SiGeO4 (P1)
functional: DFT (r2SCAN)
formation energy: -2.38 eV atom⁻¹

Sc2GaAl (Pmma)
functional: DFT (r2SCAN)
resistivity ρ at 300 K: 22.9 μΩ·cm

Y4Zr4PbSb3 (I4mm)
functional: DFT (r2SCAN)
atomic volume: 25.9 Å^3/atom

TiSn5In2O2 (I4/mmm)
functional: DFT (LDA)
electronic density of states near the Fermi level (within about 0.4 eV): 0.539 states/eV per atom

Cd2HgZnTe4 (P-4m2)
functional: DFT-PBEsol
bulk modulus: 43 GPa

Pb2Cd2S3Te (Pm)
functional: DFT (LDA)
effective mass of electrons: 0.24 m_0

GaAl3As4 (P-43m), +3% biaxial strain in the (001) plane
functional: WC
computed band gap: 0.73 eV
lab value: unstrained Ga0.25Al0.75As (alloy, F-43m): band gap = 2.0 eV (300 K, indirect, Schottky barrier photoresponse)

Hf2ZnN (R-3m), ε_biax = -1.2% in the (0001) plane
functional: PET-OMat-S (machine-learned potential)
remark: without LO-TO splitting
top zone-centre optical mode: 537 cm^-1

RhAl3 (Pm-3n)
functional: DFT (r2SCAN)
formation energy: -0.64 eV atom⁻¹

CrIn2SbO8 (Cmmm)
functional: M06-SX
net magnetization: 0.08 μB per atom

ZnPtNi2N (P4/mmm)
functional: r2SCAN-L
electronic density of states near the Fermi level (within about 0.4 eV): 0.674 states/eV per atom

LaInO3 (P63/mmc), ε_biax = -2.4% in the (0001) plane
functional: PET-OMat-S (machine-learned potential)
strain energy Es: 10.73 meV atom⁻¹
average in-plane stress (σxx + σyy)/2 (tensile > 0): -4.680 GPa

Pt8AgAu (P2/m)
functional: DFT (r2SCAN)
electronic density of states near the Fermi level (within about 0.2 eV): 1.299 states/eV per atom

Hf4AuC2As (P-6m2)
functional: DFT (r2SCAN)
atomic volume: 16.1 Å^3/atom

SrGa2Ge2O8 (P-3)
functional: DFT (r2SCAN)
orientationally averaged electronic relative permittivity εr,∞: 2.835
polarization-averaged long-wavelength refractive index: 1.684
signed birefringence (nε − nω): -0.002

Zn5S2Se3 (Imm2)
functional: TPSSh
computed minimum direct energy gap: 2.407 eV
lab value: ZnS0.4Se0.6 (alloy, F-43m): band gap = 2.83 eV (film, optical transmittance)

RbLaO2 (P63/mmc)
functional: DFT-PBEsol
second-order elastic constant C13: 30.78 GPa
second-order elastic constant C33: 103.5 GPa
second-order elastic constant C44: 18.67 GPa
ν (Hill average): 0.297
longitudinal sound speed in the polycrystalline material: 4.556 km/s
isotropic aggregate VS: 2.449 km/s

La2ScZrP4 (P2/m)
functional: DFT (r2SCAN)
resistivity ρ at 300 K: 20.2 μΩ·cm

InAuNiSn (P3m1), +1.5% biaxial strain in the (11-20) plane, other dimensions held
functional: DFT (r2SCAN)
mean nearest-neighbor separation: 2.652 Å
shortest In nearest-neighbour distance: 2.683 Å
longest In–neighbour distance in the first coordination sphere: 2.844 Å

W2B (I4/mcm), +1.5% uniaxial strain parallel to [100]
functional: DFT (r2SCAN)
lowest zone-center optical phonon frequency (negative if imaginary): -86.28 cm^-1

Cs2Ta2TeSSe4 (P1)
functional: DFT (r2SCAN)
atomic volume: 32.4 Å^3/atom

Fr2AsCl5 (I4mm), ε_biax = +1.5% in the (001) plane
functional: DFT (r2SCAN)
strain energy Es: 0.691 meV atom⁻¹
average in-plane stress (σxx + σyy)/2 (tensile > 0): 0.199 GPa

MgCd2HgS2Se2 (Pm)
functional: PET-OMAD-S (machine-learned potential)
isotropic aggregate VS: 1.653 km/s
θD from elastic constants: 187.4 K

Cd4ZnGa (P4/mmm)
functional: rev-vdW-DF2
atomic volume: 20.6 Å^3/atom